Simulation summary

- Ba2ThZrO6 (space group P21/c): HSE calculated smallest direct gap 5.47 eV, calculated band gap with SOC 5.21 eV, D_calc 7.02 g/cc, formation energy with respect to competing phases 37 meV per atom
- YAlI6 (space group P-1): HSE calculated smallest direct gap 2.56 eV, calculated band gap with SOC 2.33 eV
- PbF2 (space group P42/mnm): HSE calculated smallest direct gap 5.14 eV, calculated band gap with SOC 4.31 eV, D_calc 6.53 g/cc, formation energy with respect to competing phases 57 meV per atom; vs experiment: PbF2 (CaF2 type, Fm-3m): band gap = 5.0 eV (approximate); PbF2 (cubic, Fm-3m): band gap = 5.0 eV; PbF2 (phase not stated): density = 8.24 g/cm³ (293 K, one of two values)
- FeGaO3 (space group R-3): HSE calculated smallest direct gap 3.48 eV, D_calc 5.82 g/cc, formation energy with respect to competing phases 44 meV per atom; vs experiment: FeGaO3 (orthorhombic, Pna21): density = 5.53 g/cm³ (single crystal, X-ray density, Ga(2-x)Fe(x)O3 with x near 1, X-ray diffraction); FeGaO3 (rhombohedral, R3c): band gap = 2.26 eV (film, nanostructure, UV-vis absorption)